Calculated properties

| Formula | Space group | Functional | Result | measured |
|---|---|---|---|---|
| MnThI6 | R3 | r²SCAN+rVV10 | maximum local moment m_max 4.55 Bohr magnetons; magnetisation μ_0M 0.00 T; energy change from FM to the most stable non-FM ordering -1 meV per magnetic atom | - |
| KMnMoCl6 | Pmc21 | r²SCAN+U+rVV10 | E_form -1.57 eV atom⁻¹ | - |
| α-rubidium tetrafluoroaluminate | P4/mbm | PBE | E_form -3.33 eV atom⁻¹ | - |
| KVO₂ | I4̄2d | r²SCAN+rVV10 | maximum local moment m_max 1.45 Bohr magnetons; magnetisation μ_0M 0.38 T; spin polarization ratio at the Fermi energy (absolute value) 100 %; energy change from FM to the most stable non-FM ordering 16 meV per magnetic atom | - |
| cubic Cs3Sb | Fm-3m | HSE06 | theoretical direct band gap 1.76 eV | Cs3Sb (alloy, Fd-3m): band gap 1.6 eV (300 K) |
| Ra5Ni5F29 | P1 | r²SCAN+U | E_form -2.67 eV atom⁻¹ | - |
| VMnB8 | P21212 | PBE | theoretical band gap 0.00 eV | - |
| NaCo₂B₂ | I4/mmm | r²SCAN | magnetic moment 0.00 μB/atom | - |